compound & space group & case & method & formation energy per atom [eV atom⁻¹] & experiment \\
\hline
GaFe8 & R-3, rhombohedral & - & r2SCAN & -0.06 & - \\
BeSr2O3 & Cmce, orthorhombic & - & r2SCAN & -2.97 & - \\
ordered SrTa1.875Nb0.125O6 & P1, triclinic & - & r²SCANh & -3.30 & - \\
naquite (iron monosilicide) & - & no spin & r2SCAN & -0.27 & FeSi (P213): formation enthalpy -80.6 kJ/mol (298 K) \\
Hg24Cd7CoSe32 & Cm & - & r²SCAN+rVV10 & -0.33 & - \\
GaEuGe & P63/mmc, hexagonal & - & r2SCAN & -0.71 & - \\
GaNb4C3 & P63/mmc, hexagonal & no spin & r2SCAN & -0.66 & - \\
CuIn2AsTe2 & I-4m2 & - & HSE06+D3 & -0.31 & - \\
barium manganate(V) & R-3m, rhombohedral & - & r²SCAN+U & -2.46 & - \\
PtSnS & P213 & - & r²SCAN+rVV10 & -0.68 & - \\
TaO & Pm-3m & - & PBEsol & -2.07 & - \\
Ni5Mn3 & Cmmm, orthorhombic & - & r2SCAN & -0.22 & - \\
metaarsenous acid & Pna21, orthorhombic & - & HSE06 & -1.14 & - \\
AuSb3 & R-3m, rhombohedral & - & r²SCAN+rVV10 & 0.00 & - \\
ZnCd16Hg15O32 & C2/m, monoclinic & - & r²SCANh & -0.85 & - \\
Ni4Co3Zr2 & Fmmm, orthorhombic & - & r2SCAN & -0.32 & - \\
Ag2ZnSiSe4 & I-4 & - & r²SCANh & -0.52 & - \\
InSbSe & Pbam, orthorhombic & - & r²SCANh & -0.50 & - \\
ordered As2Te2.5Se0.5 & Cm, monoclinic & - & r²SCAN+rVV10 & 0.00 & - \\
ZnV3 & Pm-3n, cubic & - & r2SCAN & -0.02 & - \\
ZnK2Te2 & Ibam, orthorhombic & - & r2SCAN & -1.05 & - \\
CsCl-type RuZr & - & - & r2SCAN & -0.72 & formation enthalpy -137 kJ/mol, or -0.712 eV/atom (calorimetry) \\
AlGeTe3 & P-31m, trigonal & - & HSE06+D3 & -0.30 & - \\
1T-NiTe2 & P-3m1 & - & vdW-DF-cx & -0.25 & formation enthalpy -21 kcal/mol (298 K) \\